At the DFT-PBEsol level, CsRbSnI$_{6}$ (F$\bar{4}$3m, #216) shows a volume of 42.4 Å³ per atom. According to MACE-MPA-0+D3(BJ) (machine-learned potential), wurtzite CdS (P63mc) (+1% uniaxial strain along [11-20]) has a volume of 25.4 Å³ per atom. As measured, unstrained CdS (P63mc) has a volume of 25.12 Å³/atom (diffraction). At the DFT-PBEsol level, ZrTaN2 (P4/mmm) shows a volume of 11.1 Å³ per atom. According to DFT-PBEsol, CoCu2Al (R3m) has a volume of 11.8 Å³ per atom.